{"compound": "Sn2Mn3Se2", "space_group": "R-3m, no. 166", "method": "SevenNet-l3i5 (machine-learned potential)", "elastic constant C44 [GPa]": 14.75, "Poisson's ratio (Hill)": 0.370, "longitudinal sound velocity vl (polycrystalline) [km s⁻¹]": 4.450, "transverse wave speed cT in a polycrystalline solid [km s⁻¹]": 2.018, "Debye temperature ΘD from the average sound velocity [K]": 258.4}
{"compound": "NiGe4", "space_group": "P3121", "method": "SevenNet-l3i5 (machine-learned potential)", "elastic constant C44 [GPa]": 21.95, "Poisson's ratio (Hill)": 0.395, "longitudinal sound velocity vl (polycrystalline) [km s⁻¹]": 4.027, "transverse wave speed cT in a polycrystalline solid [km s⁻¹]": 1.678, "Debye temperature ΘD from the average sound velocity [K]": 219.8}
{"compound": "SnGe2SiSe8", "space_group": "P-4, no. 81", "method": "MACE-MPA-0 (machine-learned potential)", "elastic constant C44 [GPa]": 15.24, "Poisson's ratio (Hill)": 0.238, "longitudinal sound velocity vl (polycrystalline) [km s⁻¹]": 2.656, "transverse wave speed cT in a polycrystalline solid [km s⁻¹]": 1.556, "Debye temperature ΘD from the average sound velocity [K]": 165.9}
{"compound": "Cd3HgZn3S7", "space_group": "R3m", "method": "PET-OMat-S (machine-learned potential)", "elastic constant C44 [GPa]": 19.58, "Poisson's ratio (Hill)": 0.329, "longitudinal sound velocity vl (polycrystalline) [km s⁻¹]": 4.247, "transverse wave speed cT in a polycrystalline solid [km s⁻¹]": 2.145, "Debye temperature ΘD from the average sound velocity [K]": 249.4}
{"compound": "rock salt hafnium mononitride", "method": "PBEsol", "elastic constant C44 [GPa]": 123.2, "Poisson's ratio (Hill)": 0.257, "longitudinal sound velocity vl (polycrystalline) [km s⁻¹]": 6.073, "transverse wave speed cT in a polycrystalline solid [km s⁻¹]": 3.473, "Debye temperature ΘD from the average sound velocity [K]": 511.7, "experimental value": "C44 = 150 GPa (295 K, neutron scattering), Poisson's ratio = 0.25 (cubic), Debye temperature = 421 K (calorimetric)"}
{"compound": "Re4W2Nb", "space_group": "I4mm, no. 107", "method": "PET-OMat-S (machine-learned potential)", "elastic constant C44 [GPa]": 126.3, "Poisson's ratio (Hill)": 0.328, "longitudinal sound velocity vl (polycrystalline) [km s⁻¹]": 4.926, "transverse wave speed cT in a polycrystalline solid [km s⁻¹]": 2.491, "Debye temperature ΘD from the average sound velocity [K]": 330.9}
{"compound": "ZnRu2Nb", "space_group": "Fm-3m, no. 225", "system": "using the WRu2Zn cell parameters", "method": "r2SCAN", "elastic constant C44 [GPa]": 126.9, "Poisson's ratio (Hill)": 0.335, "longitudinal sound velocity vl (polycrystalline) [km s⁻¹]": 6.184, "transverse wave speed cT in a polycrystalline solid [km s⁻¹]": 3.078, "Debye temperature ΘD from the average sound velocity [K]": 426.3}
{"compound": "rock-salt YS", "space_group": "Fm-3m", "method": "PBEsol", "elastic constant C44 [GPa]": 25.01, "Poisson's ratio (Hill)": 0.294, "longitudinal sound velocity vl (polycrystalline) [km s⁻¹]": 5.871, "transverse wave speed cT in a polycrystalline solid [km s⁻¹]": 3.171, "Debye temperature ΘD from the average sound velocity [K]": 386.1, "experimental value": "C44 = 30 GPa, Poisson's ratio = 0.284 (NaCl type, polycrystal), longitudinal speed of sound = 5794 m/s (NaCl type, polycrystal), transverse speed of sound = 3.18 km/s (from the elastic constants, on a single crystal), Debye temperature = 358 K (single crystal, calorimetric, low-temperature specific heat)"}
{"compound": "Ru2NiAl", "space_group": "Fm-3m", "method": "PBEsol", "elastic constant C44 [GPa]": 180.5, "Poisson's ratio (Hill)": 0.315, "longitudinal sound velocity vl (polycrystalline) [km s⁻¹]": 6.378, "transverse wave speed cT in a polycrystalline solid [km s⁻¹]": 3.313, "Debye temperature ΘD from the average sound velocity [K]": 474.5}
{"compound": "GaMnSbS", "space_group": "R3m, no. 160", "method": "PET-OMat-S (machine-learned potential)", "remark": "not the ground state", "elastic constant C44 [GPa]": 15.20, "Poisson's ratio (Hill)": 0.308, "longitudinal sound velocity vl (polycrystalline) [km s⁻¹]": 4.084, "transverse wave speed cT in a polycrystalline solid [km s⁻¹]": 2.149, "Debye temperature ΘD from the average sound velocity [K]": 242.0}
{"compound": "Ni2ZrSi2", "space_group": "I4/mmm, no. 139", "method": "SevenNet-l3i5 (machine-learned potential)", "elastic constant C44 [GPa]": 62.07, "Poisson's ratio (Hill)": 0.363, "longitudinal sound velocity vl (polycrystalline) [km s⁻¹]": 6.345, "transverse wave speed cT in a polycrystalline solid [km s⁻¹]": 2.944, "Debye temperature ΘD from the average sound velocity [K]": 411.4}
{"compound": "Zn4Hg3CdTe8", "space_group": "P3m1, no. 156", "method": "PBEsol", "elastic constant C44 [GPa]": 15.40, "Poisson's ratio (Hill)": 0.328, "longitudinal sound velocity vl (polycrystalline) [km s⁻¹]": 3.196, "transverse wave speed cT in a polycrystalline solid [km s⁻¹]": 1.617, "Debye temperature ΘD from the average sound velocity [K]": 171.7}
{"compound": "Y3Co2Zn", "space_group": "P4/mmm", "method": "PET-OMat-S (machine-learned potential)", "elastic constant C44 [GPa]": 28.09, "Poisson's ratio (Hill)": 0.320, "longitudinal sound velocity vl (polycrystalline) [km s⁻¹]": 4.141, "transverse wave speed cT in a polycrystalline solid [km s⁻¹]": 2.131, "Debye temperature ΘD from the average sound velocity [K]": 261.1}
{"compound": "CoNi2Cu2", "space_group": "P-3m1", "method": "EAM (force field)", "elastic constant C44 [GPa]": 49.83, "Poisson's ratio (Hill)": 0.308, "longitudinal sound velocity vl (polycrystalline) [km s⁻¹]": 5.146, "transverse wave speed cT in a polycrystalline solid [km s⁻¹]": 2.711, "Debye temperature ΘD from the average sound velocity [K]": 401.1}
{"compound": "NiRe5", "space_group": "P4/mmm, no. 123", "method": "PET-OMat-S (machine-learned potential)", "elastic constant C44 [GPa]": 184.1, "Poisson's ratio (Hill)": 0.301, "longitudinal sound velocity vl (polycrystalline) [km s⁻¹]": 5.097, "transverse wave speed cT in a polycrystalline solid [km s⁻¹]": 2.720, "Debye temperature ΘD from the average sound velocity [K]": 371.9}
{"compound": "SnPt2Zr", "space_group": "P42/mmc, no. 131", "method": "SevenNet-0 (machine-learned potential)", "remark": "doubtful: it relaxed to a cell whose proportions differ from the given one's by over 8%", "elastic constant C44 [GPa]": 16.82, "Poisson's ratio (Hill)": 0.437, "longitudinal sound velocity vl (polycrystalline) [km s⁻¹]": 3.450, "transverse wave speed cT in a polycrystalline solid [km s⁻¹]": 1.155, "Debye temperature ΘD from the average sound velocity [K]": 146.7}
{"compound": "Ga6InAs3Sb4", "space_group": "R3m, no. 160", "method": "PET-OMat-S (machine-learned potential)", "elastic constant C44 [GPa]": 24.90, "Poisson's ratio (Hill)": 0.263, "Vickers hardness HV from an empirical formula [GPa]": 3.997, "longitudinal sound velocity vl (polycrystalline) [km s⁻¹]": 3.969, "transverse wave speed cT in a polycrystalline solid [km s⁻¹]": 2.250, "Debye temperature ΘD from the average sound velocity [K]": 244.6}
{"compound": "Zn3HgCdSe5", "space_group": "R3m, no. 160", "method": "MACE-MPA-0 (machine-learned potential)", "elastic constant C44 [GPa]": 14.54, "Poisson's ratio (Hill)": 0.336, "longitudinal sound velocity vl (polycrystalline) [km s⁻¹]": 3.548, "transverse wave speed cT in a polycrystalline solid [km s⁻¹]": 1.763, "Debye temperature ΘD from the average sound velocity [K]": 198.1}
{"compound": "W2TaN3", "space_group": "R32, no. 155", "method": "PET-MAD-S 1.6 (machine-learned potential)", "elastic constant C44 [GPa]": 127.1, "Poisson's ratio (Hill)": 0.295, "longitudinal sound velocity vl (polycrystalline) [km s⁻¹]": 5.677, "transverse wave speed cT in a polycrystalline solid [km s⁻¹]": 3.063, "Debye temperature ΘD from the average sound velocity [K]": 467.0}
{"compound": "FeGaZn3O6", "space_group": "R3m, no. 160", "method": "PET-OMat-S (machine-learned potential)", "elastic constant C44 [GPa]": 48.17, "Poisson's ratio (Hill)": 0.356, "longitudinal sound velocity vl (polycrystalline) [km s⁻¹]": 6.253, "transverse wave speed cT in a polycrystalline solid [km s⁻¹]": 2.953, "Debye temperature ΘD from the average sound velocity [K]": 435.0}
{"compound": "CdMg2BN3", "space_group": "P63/mmc, no. 194", "method": "r2SCAN", "elastic constant C44 [GPa]": 20.82, "Poisson's ratio (Hill)": 0.375, "longitudinal sound velocity vl (polycrystalline) [km s⁻¹]": 6.282, "transverse wave speed cT in a polycrystalline solid [km s⁻¹]": 2.812, "Debye temperature ΘD from the average sound velocity [K]": 394.4}
{"compound": "Ga7PAs4Sb2", "space_group": "R3m, no. 160", "method": "PBEsol", "elastic constant C44 [GPa]": 34.32, "Poisson's ratio (Hill)": 0.253, "Vickers hardness HV from an empirical formula [GPa]": 5.700, "longitudinal sound velocity vl (polycrystalline) [km s⁻¹]": 4.655, "transverse wave speed cT in a polycrystalline solid [km s⁻¹]": 2.677, "Debye temperature ΘD from the average sound velocity [K]": 307.2}
{"compound": "YCo2Mg3", "space_group": "P6/mmm", "method": "HSE06", "elastic constant C44 [GPa]": 47.65, "largest single-site spin moment (m_max) [Bohr magnetons]": 1.910}
{"compound": "RhAg6", "space_group": "I4/mmm", "method": "PET-OMat-S (machine-learned potential)", "elastic constant C44 [GPa]": 40.86, "Poisson's ratio (Hill)": 0.370, "longitudinal sound velocity vl (polycrystalline) [km s⁻¹]": 3.664, "transverse wave speed cT in a polycrystalline solid [km s⁻¹]": 1.662, "Debye temperature ΘD from the average sound velocity [K]": 216.2}
{"compound": "In3Ir2Co", "space_group": "P-3m1, no. 164", "method": "PET-OMat-S (machine-learned potential)", "elastic constant C44 [GPa]": 31.80, "Poisson's ratio (Hill)": 0.391, "longitudinal sound velocity vl (polycrystalline) [km s⁻¹]": 3.914, "transverse wave speed cT in a polycrystalline solid [km s⁻¹]": 1.658, "Debye temperature ΘD from the average sound velocity [K]": 218.2}
{"compound": "MgPd2Y3", "space_group": "P4/mmm, no. 123", "method": "SevenNet-0 (machine-learned potential)", "elastic constant C44 [GPa]": 22.34, "Poisson's ratio (Hill)": 0.365, "longitudinal sound velocity vl (polycrystalline) [km s⁻¹]": 3.663, "transverse wave speed cT in a polycrystalline solid [km s⁻¹]": 1.689, "Debye temperature ΘD from the average sound velocity [K]": 197.2}
{"compound": "Al2Fe5Cr", "space_group": "I4/mmm, no. 139", "method": "PET-OMat-S (machine-learned potential)", "elastic constant C44 [GPa]": 139.8, "Poisson's ratio (Hill)": 0.236, "longitudinal sound velocity vl (polycrystalline) [km s⁻¹]": 6.580, "transverse wave speed cT in a polycrystalline solid [km s⁻¹]": 3.869, "Debye temperature ΘD from the average sound velocity [K]": 568.1}
{"compound": "Mn4Fe4Ni", "space_group": "I4/mmm", "method": "MACE-MPA-0 (machine-learned potential)", "elastic constant C44 [GPa]": 129.6, "Poisson's ratio (Hill)": 0.228}
{"compound": "TiIn2KCl6", "space_group": "R3, no. 146", "method": "PET-OMat-S (machine-learned potential)", "elastic constant C44 [GPa]": 5.74, "Poisson's ratio (Hill)": 0.398, "longitudinal sound velocity vl (polycrystalline) [km s⁻¹]": 2.529, "transverse wave speed cT in a polycrystalline solid [km s⁻¹]": 1.042, "Debye temperature ΘD from the average sound velocity [K]": 111.3}
{"compound": "MgHgS2", "space_group": "R3m, no. 160", "method": "PET-OMAD-S (machine-learned potential)", "elastic constant C44 [GPa]": 13.87, "Poisson's ratio (Hill)": 0.377, "longitudinal sound velocity vl (polycrystalline) [km s⁻¹]": 3.920, "transverse wave speed cT in a polycrystalline solid [km s⁻¹]": 1.743, "Debye temperature ΘD from the average sound velocity [K]": 203.5}
{"compound": "Cu2Ni2NbTi", "space_group": "P-3m1, no. 164", "method": "PET-OMat-S (machine-learned potential)", "elastic constant C44 [GPa]": 36.68, "Poisson's ratio (Hill)": 0.341, "longitudinal sound velocity vl (polycrystalline) [km s⁻¹]": 5.447, "transverse wave speed cT in a polycrystalline solid [km s⁻¹]": 2.677, "Debye temperature ΘD from the average sound velocity [K]": 379.3}
{"compound": "ZnCuAgSiSe4", "space_group": "I-4, no. 82", "method": "PET-OMAD-S (machine-learned potential)", "elastic constant C44 [GPa]": 31.76, "Poisson's ratio (Hill)": 0.345, "longitudinal sound velocity vl (polycrystalline) [km s⁻¹]": 4.212, "transverse wave speed cT in a polycrystalline solid [km s⁻¹]": 2.050, "Debye temperature ΘD from the average sound velocity [K]": 244.3}